Within DD-RSH-CAM with spin-orbit coupling, orthorhombic molybdenum trioxide (geometry optimized at the r²SCAN+rVV10 level) is found to have a theoretical direct band gap of 5.21 eV. In experiments on MoO3 (orthorhombic alpha-MoO3, Pnma), the smallest direct gap is 3.2 eV (nanostructure, diffuse reflectance spectroscopy).